{"compound": "trigonal BaMgAu₂Si₂", "space_group": "P-3m1", "method": "MGGAC", "calculated band gap [eV]": 0.00}
{"compound": "tetragonal AgPbSeF", "space_group": "P4/nmm", "system": "-0.5% (001) biaxial strain", "method": "HSE06 hybrid DFT", "calculated band gap [eV]": 2.00}
{"compound": "8H-zinc sulphide", "system": "at 12 GPa", "method": "DFT-LDA", "calculated band gap [eV]": 3.07, "experimental value": "ZnS (8H, P63mc) at ambient pressure: band gap 3.83 eV"}
{"compound": "Cd3PBrI2", "space_group": "Pm", "system": "-0.75% uniaxial strain along [010]", "method": "optB86b-vdW", "calculated band gap [eV]": 1.17}
{"compound": "alpha-PbO2-type germania", "space_group": "Pbcn", "method": "LAK", "calculated band gap [eV]": 2.98, "experimental value": "GeO2 (rutile, P42/mnm): optical gap 5.35 eV (direct-allowed transition)"}
{"compound": "tetragonal YB₂C₂", "space_group": "P4/mbm", "method": "MS-B86bl", "calculated band gap [eV]": 0.00, "experimental value": "band gap 0 eV (a metal, no gap)"}
{"compound": "TiMoCo6", "space_group": "P4/mmm", "system": "on the lattice of TiMoRu6", "method": "DFT-LDA", "calculated band gap [eV]": 0.00}
{"compound": "cubic Sr₂OsH₆", "space_group": "Fm-3m", "method": "HSE06 hybrid DFT", "calculated band gap [eV]": 3.68}
{"compound": "tetragonal CaCrO₄ (calcium chromate)", "space_group": "I4₁/amd", "method": "B3LYP", "calculated band gap [eV]": 3.85}
{"compound": "Al4PAs3", "space_group": "R3m", "system": "+2% biaxial strain in the (0001) plane, other dimensions held", "method": "HSE06 hybrid DFT", "calculated band gap [eV]": 2.10}
{"compound": "orthorhombic ordered Ba₀.₅Sr₀.₅HN", "space_group": "Amm2", "method": "HSE06 hybrid DFT", "calculated band gap [eV]": 2.01}
{"compound": "tetragonal Na₂MgSiTe₄", "space_group": "I-4", "method": "GGA-PBEsol", "calculated band gap [eV]": 1.46}
{"compound": "cubic La₃AlC", "space_group": "Pm-3m", "method": "mBEEF", "calculated band gap [eV]": 0.00}
{"compound": "tetragonal Pt₅Au", "space_group": "P4/mmm", "system": "+2.4% (001) biaxial strain", "method": "HSE12", "calculated band gap [eV]": 0.00}
{"compound": "monoclinic BaAs₃", "space_group": "C2/m", "system": "-0.8% (001) biaxial strain", "method": "HSE06 hybrid DFT", "calculated band gap [eV]": 0.00}
{"compound": "trigonal Mg₃Pb₃Se₅Te", "space_group": "P3m1", "method": "HSE06 hybrid DFT", "calculated band gap [eV]": 1.48}
{"compound": "rhombohedral Ba₃Sc₄O₉", "space_group": "R-3", "method": "evGW@r2SCAN", "calculated band gap [eV]": 5.85}
{"compound": "tetragonal RbNa₂BN₂", "space_group": "I4/mmm", "method": "DD-r2SCANH", "calculated band gap [eV]": 4.55}
{"compound": "monoclinic Ga₂Al₂N₃As", "space_group": "Cm", "method": "TASK", "calculated band gap [eV]": 0.00}
{"compound": "monoclinic Sr₂ZrSnO₆", "space_group": "C2/m", "method": "HSE06 hybrid DFT", "calculated band gap [eV]": 5.79}
{"compound": "rhombohedral ZrOHI", "space_group": "R-3m", "system": "at 2 GPa", "method": "MN15-L", "calculated band gap [eV]": 2.42}
{"compound": "monoclinic BeCdSe₂", "space_group": "Cm", "system": "at 0.5 GPa", "method": "HSE06 hybrid DFT", "calculated band gap [eV]": 2.49}
{"compound": "M'-LuTaO4", "space_group": "P2/c", "system": "-2.4% biaxial strain in the (100) plane", "method": "DD-RSH-CAM", "calculated band gap [eV]": 6.79}
{"compound": "tetragonal SrZnSn₃", "space_group": "I4mm", "method": "GGA-PBEsol", "calculated band gap [eV]": 0.00}
{"compound": "monoclinic Nb₃CN₂", "space_group": "Cm", "method": "PBEsol+DMFT", "calculated band gap [eV]": 0.00}
{"compound": "tetragonal Al₃AsSb₂", "space_group": "P-4m2", "method": "r2SCAN+rVV10", "calculated band gap [eV]": 1.07}
{"compound": "r-boron nitride", "system": "at 4.5 GPa", "method": "r2SCAN+rVV10", "calculated band gap [eV]": 4.42, "experimental value": "BN (3-layer polytype, R3m) at ambient pressure: optical gap 5.95 eV (8 K, micro-photoluminescence)"}
{"compound": "hexagonal LuZrZn₆", "space_group": "P-6m2", "method": "HSE06 hybrid DFT", "calculated band gap [eV]": 0.00}
{"compound": "tetragonal VPd₂Au", "space_group": "P4/mmm", "method": "AM05", "calculated band gap [eV]": 0.00}
{"compound": "monoclinic PS₂", "space_group": "C2", "method": "DSH", "calculated band gap [eV]": 3.03}
{"compound": "rhombohedral GaAl₂BP₄", "space_group": "R3m", "method": "DD-RSH-CAM", "calculated band gap [eV]": 1.98}
{"compound": "zinc-blende BeS", "space_group": "F-43m", "method": "GW (G0W0 from PBE)", "calculated band gap [eV]": 4.44, "experimental value": "band gap 5.5 eV"}